Computed values

| Crystal | Symmetry | Case | Method | Result | experiment |
|---|---|---|---|---|---|
| Sc₂Te₂Se | Imm2 | - | a fit to the RPA's screening (on r²SCAN's bands) | screening parameter μ 1.21 Å⁻¹ | - |
| 2H-MoS2 | P63/mmc | (0001) surface | r²SCAN+D4 | VBM depth below vacuum 5.68 eV | MoS2 (2H monolayer, P63/mmc): ionisation energy 6.02 eV (monolayer, UPS) |
| CaV₂P₂N | P4/mmm | - | a learned potential, on a structure that the potential relaxed and DFT didn't | MLIP-relaxed volume (no DFT relaxation) 13.76 A^3/atom; formation energy from a machine-learning potential on its own relaxed structure without DFT relaxation -1.000 eV atom⁻¹; MLP-predicted formation energy with respect to competing phases for a structure relaxed by the MLP only, without DFT 88 meV per atom | - |
| Sr₂Nb₂O₇ | Fd3̄m | - | HSE06 | calculated energy gap 2.24 eV | Sr2Nb2O7 (layered perovskite, Cmc21): band gap 4.0 eV |
| NiMoN₂ | P6₃/mmc | - | r2SCAN | total magnetic moment per atom 0.00 μB per atom | - |
| Be2TeSe | I-42d | - | r2SCAN | total magnetic moment per atom 0.00 μB per atom | - |
| Mn₂Cr₅SbO₁₂ (101̄0) | P3̄m1 | - | r2SCAN | VBM depth below vacuum 4.88 eV | - |
| K3Ba2La3Pt4Zn4C12 | P3m1 | - | r²SCAN+rVV10 | ρ 5.78 g/cc; formation energy with respect to competing phases 25 meV per atom; cohesive energy 5.55 eV atom⁻¹; density of states at the Fermi level 0.40 per eV per atom | - |